Simulation summary

Compound & Symmetry & Functional & Result & measured \\
\hline
RhNa$_{2}$H$_{2}$F$_{8}$ & C2/m, no. 12 & DFT-r2SCAN & shortest H–F distance 0.96 Å; shortest Rh–F distance 1.90 Å; shortest Na–F distance 2.35 Å & - \\
IrPSe & Pmn2$_{1}$, no. 31 & r²SCAN with spin–orbit coupling & VB spin splitting 98 meV; conduction-band spin splitting 0.00 meV; conduction-band spin-splitting constant α 0.19 eV Å & - \\
Br$_2$Cl$_2$Ga$_2$I$_4$Pd & No. 12 & r²SCAN+rVV10 & volume 34 Å3/atom & - \\
La2Co3IrSi4 & P-4m2 & DFT-r2SCAN & average Bader volume per La atom 20.0 Å^3; average Bader volume per Co atom 13.8 Å^3; average Bader volume per Ir atom 23.1 Å^3; average Bader volume per Si atom 15.2 Å^3 & - \\
Ga$_{4}$AuPd$_{3}$Ca$_{2}$ & P$\bar{4}$m2, no. 115 & DFT-r2SCAN & electric field gradient V$_{zz}$ at Ca 0.85 ×10²¹ V/m²; asymmetry parameter of the electric field gradient at Ca 0.02; size of the Ca NMR quadrupolar coupling C$_{Q}$ 0.840 MHz; Ca NQR frequency ν$_{NQR}$ (highest line) 0.180 MHz & - \\
BeZnSe$_{2}$ & Cm, no. 8 & DFT-r2SCAN & hole effective mass along the b axis 0.39 m_0; hole effective mass at 15° from the a axis 1.2 m_0; hole effective mass at 15 degrees from the direction perpendicular to the ab plane 1.5 m_0 & - \\
Ag$_{2}$AcBS$_{4}$ & I222, no. 23 & r²SCAN shifted to the HSE06 gap & real part of the refractive index for E ∥ a at 589 nm 2.82; refractive index at 589 nm for light polarized along b 2.83; RI at 589 nm (along c) 2.66 & - \\
SnZn$_{2}$Pd$_{4}$Ti & P4/mmm, no. 123 & DFT-r2SCAN & shear modulus 27.2 GPa; Young modulus 77.1 GPa; Poisson's ratio 0.42; calculated density 9.78 g/cc; bulk modulus 153 GPa; universal elastic anisotropy index 18 & - \\
C$_{14}$H$_{14}$Mn$_{2}$NO$_{8}$P & P$\bar{1}$, no. 2 & r²SCAN+rVV10 & net magnetization 0.0 μB/atom & - \\
YHf3Zr2N6 & C2/m & DFT-r2SCAN & calculated E$_{gap}$ 0.0 eV & - \\
Zr6Cu7Zn16 & Fm-3m & DFT-r2SCAN & interband imaginary permittivity ε″ at 0.5 eV 87; interband imaginary permittivity ε″ at 0.75 eV 54; interband imaginary permittivity ε″ at 1 eV 54; interband imaginary permittivity ε″ at 1.25 eV 43; interband imaginary permittivity ε″ at 1.5 eV 28; interband imaginary permittivity ε″ at 2 eV 20 & - \\
Zn$_{11}$NiY & C2/m, no. 12 & DFT-r2SCAN & optical absorption per unit volume of a small spherical particle in water between 400 and 700 nm 12 μm²/μm³; optical absorption per unit volume of a small spherical particle in water between 700 and 1350 nm 4.4 μm²/μm³ & - \\
Cd$_{2}$Sm & P6/mmm, no. 191 & DFT-r2SCAN & volume 25 Å3/atom & Cd2Sm (P-3m1): volume = 24.75 Å³/atom (diffraction) \\
Ir$_{2}$VTaGe$_{2}$ & Pm, no. 6 & DFT-r2SCAN & ⟨q$_{Bader}$⟩(Ta) 1.61 e; ⟨q$_{Bader}$⟩(V) 1.30 e; ⟨q$_{Bader}$⟩(Ir) -1.57 e; ⟨q$_{Bader}$⟩(Ge) 0.11 e & - \\
Zr(HPO$_{4}$)$_{2}$·H$_{2}$O & P2$_{1}$/c, no. 14 & r²SCAN with spin–orbit coupling & VB spin splitting 0.00 meV; valence-band spin-splitting coefficient α 0.00 eV Å; conduction-band spin splitting 0.00 meV; conduction-band spin-splitting constant α 0.00 eV Å & - \\
Rh$_{4}$CaSi$_{3}$ & P4/mmm, no. 123 & DFT-r2SCAN & shortest Rh–Si distance 2.34 Å; shortest Ca–Si distance 3.12 Å & - \\
Mo6GeSi & Pm-3 & DFT-r2SCAN & interband imaginary permittivity ε″ at 3 eV 24; interband imaginary permittivity ε″ at 5 eV 11 & - \\
NpCr$_{2}$Tl$_{3}$Se$_{6}$ & C2/m, no. 12 & r²SCAN+rVV10 & electric field gradient V$_{zz}$ at Cr -0.63 ×10²¹ V/m²; asymmetry parameter of the electric field gradient at Cr 0.83; size of the Cr NMR quadrupolar coupling C$_{Q}$ 2.30 MHz; Cr NQR frequency ν$_{NQR}$ (highest line) 1.27 MHz & - \\
Ga$_{4}$Pt$_{3}$NiSr$_{2}$ & P$\bar{4}$m2, no. 115 & DFT-r2SCAN & calculated SOC-corrected band gap 0.00 eV & - \\
CuBa$_{2}$Ge & R3m, no. 160 & r²SCAN+rVV10 & shear modulus 7.0 GPa; Young modulus 18.2 GPa; Poisson's ratio 0.31; calculated density 4.55 g/cc; bulk modulus 15.4 GPa; universal elastic anisotropy index 13 & - \\
YLa$_{3}$ & I4/mmm, no. 139 & DFT-r2SCAN & calculated E$_{gap}$ 0.0 eV & La0.75Y0.25 (alloy, dhcp, P63/mmc): band gap = 0 eV (a metal, no gap) \\
Ca2Pd5Zn2Sb & P4/mbm & DFT-r2SCAN & shortest Pd–Zn distance 2.50 Å; shortest Ca–Zn distance 2.82 Å; shortest Pd–Sb distance 2.85 Å & - \\
Zn$_{2}$Au$_{6}$Cu & C2/m, no. 12 & DFT-r2SCAN & average Bader volume per Cu atom 11.5 Å^3; average Bader volume per Au atom 18.5 Å^3; average Bader volume per Zn atom 11.3 Å^3 & - \\
ZrHg$_{3}$Se$_{2}$Br$_{6}$ & P$\bar{3}$m1, no. 164 & r²SCAN+rVV10 & shortest Hg–Se distance 2.54 Å; shortest Zr–Br distance 2.62 Å & - \\
RuMn$_{5}$Ti$_{6}$ & Immm, no. 71 & r²SCAN with spin–orbit coupling & total spin magnetisation (μ₀M_spin) 0.30 T & - \\
In$_{10}$Ag$_{2}$Ba & Fmmm, no. 69 & DFT-r2SCAN & electric field gradient V$_{zz}$ at Ba 4.06 ×10²¹ V/m²; asymmetry parameter of the electric field gradient at Ba 0.97; size of the Ba NMR quadrupolar coupling C$_{Q}$ 23.2 MHz; Ba NQR frequency ν$_{NQR}$ (highest line) 13.3 MHz; electric field gradient V$_{zz}$ at Ag -3.61 ×10²¹ V/m²; asymmetry parameter of the electric field gradient at Ag 0.62 & - \\
Pr$_{2}$LaN$_{3}$ & Immm, no. 71 & DFT-r2SCAN & shortest Pr–N distance 2.61 Å; shortest La–N distance 2.62 Å & - \\
Zn$_{2}$Sr$_{3}$Li$_{2}$P$_{4}$ & P$\bar{3}$m1, no. 164 & DFT-HSE06 & calculated smallest direct band-gap energy E$_{g}$,dir 1.28 eV; calculated SOC-corrected band gap 1.22 eV & - \\
AgCuVO4 & Pnma & r²SCAN+U & largest sphere-integrated spin magnetic moment 0.70 Bohr magnetons; avg. spin splitting (VBM − 1 eV to VBM) 0.015 eV; splitting between spin-up and spin-down bands averaged over the bottom 1 eV of empty states 0.026 eV; energy change from the most favourable altermagnetic order to the most favourable competing order -0.4 meV per magnetic atom & ordered moment = 0.13 μB (for Cu, 0.13 K, neutron powder diffraction) \\
Al$_{2}$MnTi & P4/mmm, no. 123 & DFT-r2SCAN & occupation n_3d per Ti atom 3.1; Ti 3d-band center vs. E$_{F}$ (occupied states) -1.59 eV; occupation n_3d per Mn atom 5.7; Mn 3d-band center vs. E$_{F}$ (occupied states) -2.62 eV; occupation n_3p per Al atom 2.5; Al 3p-band center vs. E$_{F}$ (occupied states) -3.28 eV & - \\
Zr2Ni3In5 & Cmc21 & DFT-r2SCAN & E$_{form}$ -0.3 eV/atom & - \\
Fe$_{3}$NiBa$_{4}$O$_{12}$ & R$\bar{3}$m, no. 166 & r²SCAN+U & occupation n_5p per Ba atom 5.9; Ba 5p-band center vs. E$_{F}$ (occupied states) -11.01 eV; occupation n_3d per Ni atom 8.0; Ni 3d-band center vs. E$_{F}$ (occupied states) -4.47 eV; occupation n_3d per Fe atom 5.6; Fe 3d-band center vs. E$_{F}$ (occupied states) -6.22 eV & - \\